DFT results

| Formula | Symmetry | Case | Functional | Remark | Result | lab value |
|---|---|---|---|---|---|---|
| ZrNb2C2 | Immm, No. 71 | (100) facet, 9.7 Å thick | rVV10 | - | WF 3.72 eV | - |
| silver indium telluride | I-42d, No. 122 | - | r2SCAN | - | a 6.524 Å; c-axis length 12.82 Å | a = 6.42, c = 12.59 Å (chalcopyrite, 298 K) |
| L12 VRh3 | - | Nb substitutional on vanadium (Nb_V), 1 out of 8 | MACE-MPA-0 (machine-learned potential) | - | ΔE_sub -0.53 eV | - |
| scandium(III) telluride | R-3, No. 148 | - | MACE-MPA-0 (machine-learned potential) | without LO-TO splitting | ω_max(Γ) 253 cm⁻¹ | - |
| TaNbW2 | Fm-3m | - | HSE06 | - | electronic density of states near the Fermi level (within about 0.2 eV) 0.649 states/eV per atom; ⟨v_F⟩ 7.515 10⁵ m/s | - |
| Sc2In3 | P4/m, No. 83 | (110) facet, 10.0 Å thick | v2-sregTM | - | calculated E_g 0.00 eV | - |
| Sr2Pd2Bi3 | - | (100) film, about 11 Å thick (on the ordered crystal's own axes), with As for the outermost Bi | HSE06 | doubtful | electronic density of states near the Fermi level (within about 0.2 eV) 0.201 states/eV per atom | - |
| Pt2S3Se | C2/m | sheet, 1 layer | HSEsol | - | E_vac − E_CBM 4.34 eV | - |
| Zn2SiO4 | R-3 | - | r2SCAN | - | E_f -2.26 eV/atom | formation enthalpy -1636.7 kJ/mol (298 K) |
| L21 NbCo2Al | - | (110) facet, 6.3 Å thick | PBEsol+DMFT | - | maximum PM-phase persistent d-shell moment 0.292 μ_B; largest instantaneous d-shell moment m_inst 1.751 μ_B; m*/m_band 1.394 | - |
| Ge2SSe | P3m1 | As substituting for Se, 1 in 9 | vdW-DF-C09 | doubtful: it includes the strain energy of another functional's geometry | ΔE_sub 0.74 eV | - |
| CaZr4Zn5 | P4/mmm, No. 123 | (110) facet, 7.1 Å thick | r2SCAN | - | mean NN distance 2.839 Å; film thickness (nucleus to nucleus) 5.593 Å; minimum distance between any two atoms 2.737 Å | - |
| ThSe2Cl2 | C2/m, No. 12 | isolated sheet, 1-layer slab | r2SCAN+D3(BJ) | - | cleaving energy 0.23 J/m^2 | - |
| Sr2LaSc3Sn2O12 | R3, No. 146 | - | r2SCAN | - | E_f -3.15 eV/atom | - |
| IrRh2Co4 | C2/m, No. 12 | (100) facet, 4.2 Å thick | PBEsol | - | WF 4.73 eV | - |
| Ba3Au9Sn2 | C2/m | neutral Ba vacancy (18-fold site), 28-atom cell, from the pure elements | r2SCAN | - | E_form 3.84 eV | - |
| CuTa2O6 | P-1 | - | MACE-MPA-0 (machine-learned potential) | not the ground state | cell volume per atom 12.9 Å^3/atom | - |
| Sr8PtBi5 | I-4, No. 82 | neutral Sr vacancy defect (Vac_Sr) (9-fold site), 28-atom simulation cell | HSE06 | - | electronic density of states near the Fermi level (within about 0.4 eV) 0.147 states/eV per atom | - |
| Pt6CuSb | Fm-3m, No. 225 | - | r2SCAN+SOC | - | electronic density of states near the Fermi level (within about 0.4 eV) 0.704 states/eV per atom | - |
| BeZnTe2 | Cm | In substituting for Zn (site 2 of 2), 1 in 8 | AM05 | doubtful | net spin magnetic moment per cell 0.443 μ_B; max. atomic spin moment m_s 0.093 μ_B | - |
| ZrTiTa2N4 | Pmm2, No. 25 | Hf substitutional on Zr (Hf_Zr), ε_biaxial = -1%, strain plane (001) in the ordered-cell basis, doping level 1/4 | PBEsol | - | a 2.962 Å; b-axis lattice constant 5.356 Å; c-axis length 5.227 Å; average nearest-neighbor distance at the 6-coordinate dopant site 2.207 Å; volume change per atom -0.164 % | - |
| HfNbCoSi2 | C2/m, No. 12 | (010) facet, 5.7 Å thick | r2SCAN | - | WF 4.35 eV | - |
| PtPd2Tl | P4/mmm, No. 123 | - | r2SCAN | - | electronic density of states near the Fermi level (within about 0.4 eV) 0.765 states/eV per atom | - |
| Zn3Ta2O8 | C2/c, No. 15 | Pd substitutional on Ta (Pd_Ta), 1 out of 4 | DD-RSH-CAM | doubtful | calculated widest band gap in the vicinity of the Fermi level 3.581 eV | undoped Zn3Ta2O8 (C2/c): band gap 4.5 eV (powder, UV-Vis diffuse reflectance) |
| MgAu7Al2 | I4/mmm | (110) surface, 8.5 Å film | r2SCAN+SOC | doubtful: it includes the strain energy of another functional's geometry | surface energy γ 1.01 J/m^2 | - |
| RbK2P | Fm-3m | Bi substituting for P, 1 in 8 | r2SCAN | - | a 8.080 Å; average nearest-neighbor distance at the 8-coordinate dopant site 3.632 Å; volume change per atom 3.596 % | - |
| LaPt4Pd | P6/mmm, No. 191 | - | r2SCAN-L | - | E_f -0.76 eV/atom | - |
| Y2RuF2 | I4/mmm, No. 139 | (100) facet, 7.0 Å thick | PET-MAD-S 1.6 (machine-learned potential) | - | surface energy γ 1.21 J/m^2 | - |
| TaNi2Te3 | - | Mn substituting for Ni (9-fold site) in a sheet, 1 in 12 | SevenNet-l3i5 (machine-learned potential) | - | ΔE_sub 0.47 eV | - |
| ordered Mg3In0.5Al0.5 | P4/mmm, No. 123 | Sn substitutional on Mg (Sn_Mg) (next to 4 In and 8 Mg), 1 out of 24 | r2SCAN | - | a 4.436 Å; c-axis length 8.776 Å; average nearest-neighbor distance at the 12-coordinate dopant site 3.181 Å; volume change per atom 0.577 % | - |
| Ta2NbMoCo8 | P3m1, No. 156 | neutral Ta vacancy defect (Vac_Ta) (next to 12 Co, 1 Mo and 3 Nb), 36-atom simulation cell | r2SCAN | - | electronic density of states near the Fermi level (within about 0.4 eV) 1.095 states/eV per atom; spin polarization ratio near the Fermi energy -23.55 %; net spin magnetic moment per cell 37.07 μ_B; max. atomic spin moment m_s 1.681 μ_B | - |
| LiO8 | P-1 | K substituting for Li, 1 in 4 | r2SCAN | doubtful: it includes the strain energy of another functional's geometry | ΔE_sub -0.33 eV | - |